compound; space group; case; functional; remark; result; measured
Ti2Cl3Br3; Cm, #8; ultrathin sheet, number of layers: 2; PBE+D3(BJ); -; largest atomic spin magnetic moment 0.844 Bohr magnetons; -
β-FeB; Pnma; -; PW91; -; "N(E) within ~0.2 eV of E_F 0.818 states/eV per atom; spin polarization near the Fermi level -75.07 %; largest atomic spin magnetic moment 1.194 Bohr magnetons"; ordered moment 1.1 μB (for Fe, 4 K, magnetisation)
W3GeSi5; Fmm2, #42; neutral W vacancy (V_W) (next to 3 Ge and 7 Si), 27-atom host supercell; DFT-PBE; -; N(E) within ~0.4 eV of E_F 0.185 states/eV per atom; -
Nb2CN; Pmmn, #59; -; DFT-PBE; -; N(E) within ~0.4 eV of E_F 0.410 states/eV per atom; -
B2 RuTi(110) surface; -; 13.1 Å thick layer; DFT-PBE; -; surface formation energy 2.56 J m⁻²; -
AuCuGe2; P-3m1, #164; -; DFT-PBE; -; "N(E) within ~0.2 eV of E_F 0.355 states/eV per atom; Fermi velocity averaged over the Fermi surface 9.880 10⁵ m/s"; -
ScAg2(100) surface; I4/mmm, #139; 8.9 Å thick layer; DFT-PBE; -; surface formation energy 1.36 J m⁻²; -
TaNb2C3; R32, #155; -; DFT-PBEsol; -; B_0 295 GPa; -
CsCl-type rhodium aluminide; -; Ni substitutional on Rh (Ni_Rh), sublattice concentration 1/16; DFT-PBE; -; N(E) within ~0.4 eV of E_F 0.357 states/eV per atom; -
Ni; Fm-3m; -; DFT-PBE; -; "N(E) within ~0.4 eV of E_F 1.535 states/eV per atom; largest atomic spin magnetic moment 0.657 Bohr magnetons"; ordered moment 0.62 μB (for Ni, neutron scattering)
GeSiO4; P21, #4; -; DFT (LDA); doubtful: it includes the strain energy of another functional's geometry; ΔE_f -2.40 eV per atom; -
TiTa2; P-3m1; (0001) surface, 11.3 Å film; vdW-DF2; -; N(E) within ~0.2 eV of E_F 1.541 states/eV per atom; -
Ge3Si3N8; P-6, #174; neutral antisite Ge on the Si sublattice (Ge_Si), 28-atom host supercell; PBE+D3(BJ); -; "theoretical widest gap in the density of states around E_F 3.108 eV; theoretical energy separation between the highest filled and lowest empty states 3.108 eV"; -
CrB-type tantalum monoboride(001) surface; -; 7.9 Å thick layer; DFT-PBEsol; -; surface formation energy 3.80 J m⁻²; -
B6P; R-3m; neutral P vacancy, 28-atom cell; r²SCAN+D3(BJ); -; "total magnetic moment per cell 1 Bohr magnetons; largest atomic spin magnetic moment 0.278 Bohr magnetons"; -
copper(II) oxide (CuO); P42/mmc, #131; N substitutional on O (N_O), sublattice concentration 1/16; WC; -; N(E) within ~0.4 eV of E_F 0.534 states/eV per atom; -